Formula	Space group	Case	Method	Remark	Result	measured
NbVO5	P4/nmm	(100) surface, 13.5 Å film	PBEsol+U	-	ionization energy 7.45 eV	-
ZnCaSbH(11-20) surface	R-3m	6.5 Å film	DFT (r2SCAN)	-	ionization energy 4.34 eV	-
Pd2B	Pnnm	C substituting for B, 1 in 8	DFT (r2SCAN)	-	lattice constant a 4.649 Å; lattice constant b 5.189 Å; lattice constant c 3.151 Å; mean distance from the doped site to its 6 nearest neighbours 2.091 Å; change in volume per atom -0.122 %	-
AlPtRhHf	I-4m2	Hf-site Sc (Sc_Hf), 1 in 8	DFT (PBEsol)	-	substitution energy -0.40 eV	-
Al5P3AsSb(11-20) surface	R3m	8.0 Å film	DFT (PBEsol)	-	ionization energy 5.23 eV	-
ScY4Se7	Cm	Se-site P (P_Se) (site 5 of 7), 1 in 21	DFT (PBEsol)	-	substitution energy 0.98 eV	-
beta-InSe	P63/mmc	Al substituting for In, 1 in 16	HSE06+D3(BJ)	-	computed widest gap near the Fermi level 1.297 eV; computed gap between filled and empty levels 1.297 eV	undoped InSe (P63/mmc): band gap = 1.34 eV (single crystal, 17 K, optical absorption edge)
BiBr	P-1	-	r2SCAN+D3(BJ)	-	lattice constant a 4.246 Å; lattice constant b 7.086 Å; lattice constant c 19.59 Å	-
Sr6N2BiSb	Fm-3m	-	DFT (r2SCAN)	-	volume 28.3 Å³/atom	-
Pd2PtSc	P4/mmm	neutral vacant Pd site (Va_Pd), 32-atom cell	DFT (r2SCAN)	-	density of states within about 0.4 eV of the Fermi level 0.588 states/eV per atom	-
Ga4NiPd2Ca(10-10) surface	R-3m	4.8 Å film	HISS	-	work function 4.08 eV	-
CsAg3F6	P1	neutral Ag interstitial, 30-atom cell	DFT (PBEsol)	doubtful: the moment doesn't fit the electron count, so bands are partly filled on this k-mesh	computed widest gap near the Fermi level 1.041 eV; computed gap between filled and empty levels 0.000 eV	-